Simulation summary

formula & symmetry & experimental value & functional & remark & result \\
\hline
KGdZnTe3 & Cmcm & - & HSE & - & calculated E$_{g}$^dir 2.17 eV; calculated E$_{gap}$ with SO coupling 1.81 eV \\
NdGaTe$_{2}$ & P2$_{1}$/m, monoclinic & - & HSE & 4f levels left out & calculated E$_{g}$^dir 1.38 eV; calculated E$_{gap}$ with SO coupling 1.23 eV \\
monoclinic ZnWO$_{4}$ & - & - & r²SCAN & - & calculated E$_{g}$^dir 3.34 eV; calculated E$_{gap}$ with SO coupling 3.28 eV \\
AgInMo$_{2}$O$_{8}$ & C2, monoclinic & AgInMo2O8 (phase not stated): optical gap 2.25 eV (powder, nanostructure, hydrothermal nanosheets, from absorption edge, UV-vis diffuse reflectance) & HSE & - & calculated E$_{g}$^dir 1.28 eV; calculated E$_{gap}$ with SO coupling 1.17 eV; ρ 5.55 g/cm³ \\
LaO(O$_{2}$) & Cmcm, orthorhombic & - & HSE & - & calculated E$_{g}$^dir 1.46 eV \\
1T-HfSe2 & P-3m1 & smallest direct gap 2.02 eV (1T, reflectivity) & optB88-vdW & - & calculated E$_{g}$^dir 1.40 eV \\
Si$_{2}$Se & Cmcm, orthorhombic & - & HSE & - & calculated E$_{g}$^dir 0.56 eV \\
SrCaGe & Pnma, orthorhombic & - & HSE & - & calculated E$_{g}$^dir 0.88 eV \\
Ca2CuO2Br2 & I4/mmm & - & r²SCAN+rVV10 & - & calculated E$_{g}$^dir 1.20 eV \\
Zn$_{3}$In$_{2}$Te$_{6}$ & R3, rhombohedral & - & HSE & - & calculated E$_{g}$^dir 1.56 eV; calculated E$_{gap}$ with SO coupling 1.24 eV \\
GaSeCl & Pnnm, orthorhombic & - & HSE & - & calculated E$_{g}$^dir 3.72 eV \\
ordered Mg$_{0.5}$Hg$_{0.5}$Te & R3m, rhombohedral & - & HSE & - & calculated E$_{g}$^dir 1.03 eV; calculated E$_{gap}$ with SO coupling 0.74 eV \\
PaSbO$_{5}$ & C2/c, monoclinic & - & HSE & - & calculated E$_{g}$^dir 4.65 eV \\
ScNbNi$_{2}$Sn$_{2}$ & R3m, rhombohedral & - & HSE & - & calculated E$_{g}$^dir 1.36 eV \\
Tl16Hg7PtTe16 & P1 & - & HSE & - & calculated E$_{g}$^dir 0.65 eV \\
Al$_{2}$SnS$_{4}$ & Cccm, orthorhombic & - & HSE & - & calculated E$_{g}$^dir 2.60 eV \\
tetragonal double perovskite Sr$_{2}$GaSbO$_{6}$ & - & band gap 3.83 eV (B-site ordered tetragonal double perovskite, powder, 300 K, diffuse reflectance) & HSE & - & calculated E$_{g}$^dir 3.21 eV; calculated E$_{gap}$ with SO coupling 3.20 eV \\
Ba2BiTaO6 & C2/m & Ba2BiTaO6 (R-3): band gap 3.2 eV (film, 40 nm, optical absorption) & HSE & - & calculated E$_{g}$^dir 3.60 eV; calculated E$_{gap}$ with SO coupling 2.91 eV \\
ZnS$_{2}$O$_{6}$F$_{2}$ & P$\bar{3}$, trigonal & - & HSE & - & calculated E$_{g}$^dir 8.15 eV \\
β-SiC & - & smallest direct gap 6.0 eV (cubic, 300 K), density 3.17 g/cm³ (β, whiskers) & r²SCANh & - & calculated E$_{g}$^dir 5.73 eV; ρ 3.24 g/cm³; energy above the convex hull of competing phases -316 meV/atom \\
VTe & P4/nmm, tetragonal & - & HSE & - & calculated E$_{g}$^dir 0.74 eV \\
SnSiO$_{3}$ & R$\bar{3}$, rhombohedral & - & HSE & - & calculated E$_{g}$^dir 3.90 eV \\
ordered CdTe$_{0.2}$S$_{0.8}$ & I$\bar{4}$, tetragonal & CdTe0.2S0.8 (alloy, wurtzite, P63mc): optical gap 2.0 eV (film, direct allowed transition, optical transmission) & HSE & - & calculated E$_{g}$^dir 1.87 eV \\
Li2O & Pnma & - & HSE & - & calculated E$_{g}$^dir 7.49 eV \\